With SevenNet-0 (machine-learned potential), we obtain for Zr₂HfGeO₈ (Cm, monoclinic) a volume of 13.8 Å³/atom.
Calculations on ordered Mg₀.₆Zn₀.₄O (C2/m, monoclinic) (uniaxial strain ε = -3% along [001]) with PBEsol yield a calculated smallest direct gap of 2.944 eV.
Calculations on ZnMg₂O₃ (P-3m1, trigonal) ((0001) in-plane biaxial strain of +2%, no out-of-plane cell relaxation) with LDA yield a mean distance to the nearest neighbour of 2.111 Å, a shortest distance from O to its first shell of neighbours of 2.103 Å and a longest distance from O to its first shell of neighbours of 2.137 Å.
Calculations on Ge2Sn (P3m1) (-0.75% biaxial strain in the (0001) plane) with PBE yield a volume of 27.6 Å³/atom.
Calculations on ZnSiN₂ (R3m, rhombohedral) with PBEsol+D3 (remark: without LO-TO splitting) yield a highest zone-center phonon of 1018 cm-1.
Calculations on Ga₁₀MoNb (R-3, rhombohedral) (at the lattice parameters of NbMoAl₁₀) with PW91 yield a density of states within about 0.4 eV of the Fermi level of 0.242 states/eV per atom.
With PBE, we obtain for Nb₂Ti₃N₅ (R-3m, rhombohedral) (remark: doubtful: it includes the strain energy of another functional's geometry) a formation energy of -1.43 eV/atom.
Calculations on ordered Ge₀.₅Sn₀.₅O₂ (Cmmm, orthorhombic) (uniaxial strain ε = -3% along [010]) with rigid-ion Morse (force field) (remark: without LO-TO splitting) yield a highest zone-center phonon of 965 cm-1.
Calculations on ordered Ge₀.₂₅Si₀.₇₅ (R3m, rhombohedral) (under biaxial strain of -2.4% in the (0001) plane) with GFN1-xTB (tight binding) yield a lowest optical phonon at the zone centre (negative if imaginary) of 77.50 cm⁻¹.
With PBE+D3(BJ), we obtain for ordered In₀.₇₅Ga₀.₂₅Se₀.₇₅S₀.₂₅ (P3m1, trigonal) (under biaxial strain of -2.4% in the (0001) plane) a lattice constant a of 3.825 Å, a lattice constant c of 16.55 Å, a density of 5.412 g/cm³, a mean distance to the nearest neighbour of 2.561 Å, a shortest distance from S to its first shell of neighbours of 2.522 Å and a longest distance from S to its first shell of neighbours of 2.522 Å.
Calculations on BaPbSr2Hf4O12 (I4/mmm) (+0.5% biaxial strain in the (001) plane) with PBE (remark: doubtful) yield a hole mass (harmonic mean over directions) of 1.437 m_e.
With PBE, we obtain for ordered Hf₀.₅Zr₀.₅O₂ (P-4m2, tetragonal) a lattice constant a of 3.605 Å, a lattice constant c of 5.262 Å, a density of 8.104 g/cm³, a mean distance to the nearest neighbour of 2.069 Å, a shortest distance from Hf to its first shell of neighbours of 2.065 Å and a longest distance from Hf to its first shell of neighbours of 2.065 Å.
With PBEsol, we obtain for Sn₂LaNaO₆ (P4/mmm, tetragonal) (remark: doubtful) a hole mass (harmonic mean over directions) of 1.870 m_e.
With PBE, we obtain for LaBiAl2O6 (R32) (-0.75% biaxial strain in the (0001) plane) a lattice constant a of 5.372 Å, a lattice constant c of 13.19 Å, a density of 7.523 g/cm³, a mean distance to the nearest neighbour of 2.019 Å, a shortest distance from Al to its first shell of neighbours of 1.913 Å and a longest distance from Al to its first shell of neighbours of 1.924 Å.
With r2SCAN, we obtain for ZrSi₅C₄Ge₂ (P3m1, trigonal) a density of states within about 0.4 eV of the Fermi level of 0.245 states/eV per atom.
Calculations on Ti₃N₂O₃ (Cmcm, orthorhombic) (at the lattice parameters of Zr₃N₂O₃) with PBE0 yield a calculated smallest direct gap of 4.016 eV.
Calculations on ordered Sn₀.₅Si₀.₅O₂ (Cmmm, orthorhombic) (under +2.25% shear between [100] and [010]) with PBEsol yield an energy relative to the unstrained cell of 0.975 meV/atom and a shear stress of 1.392 GPa.
Calculations on ordered Sc₀.₅In₀.₂₅Al₀.₂₅N (Cmmm, orthorhombic) (uniaxial strain ε = -1% along [100]) with LAK (remark: doubtful) yield an electron effective mass of 0.37 m_e.
With PBEsol, we obtain for a sheet of NbSe2 (+1% uniaxial strain in its plane, at right angles to a shortest lattice vector) a calculated band gap of 0.00 eV.
Calculations on Pr₂O₃ (P-3m1, trigonal) (uniaxial strain ε = -0.5% along [0001]) with MS2 yield a magnetic moment of 0.80 μB/atom.
With HSE06, we obtain for double perovskite MoNiSr₂O₆ (I4/m, tetragonal) a magnetic moment of 0.20 μB/atom.
With vdW-DF-cx, we obtain for CuAsBr₄ (C2/m, monoclinic) a volume of 26.0 Å³/atom.
With PET-OMat-S (machine-learned potential), we obtain for SnO₂ (P6₂22, hexagonal) a volume of 23.1 Å³/atom. In experiments on SnO2 (P42/mnm), the volume is 11.92 Å³/atom (diffraction).
With HSE06, we obtain for ReTe₂ (P6₃/mmc, hexagonal) a calculated band gap of 0.00 eV.